Simulation summary

According to HSE, VNb$_3$As$_4$Te$_4$ (No. 5) (pressure: 8 GPa) has a highest spin magnetic moment among all atomic sites of 2.135 Bohr magnetons.
According to r²SCAN+rVV10, Nb$_2$MnO$_6$ (No. 136) (using the CuNb$_2$O$_6$ cell parameters) has a highest spin magnetic moment among all atomic sites of 4.167 Bohr magnetons.
According to r²SCAN+rVV10, Mn3FePb2F12 (C2) has a highest spin magnetic moment among all atomic sites of 4.414 Bohr magnetons.
Experimentally, unstrained CuSO4 (Pnma) has an ordered moment of 1 μB (for Cu, roughly, by neutron diffraction). At the GGA-PBEsol level, CuSO$_4$ (No. 82) (using the AgSO$_4$ cell parameters) shows a highest spin magnetic moment among all atomic sites of 0.617 Bohr magnetons.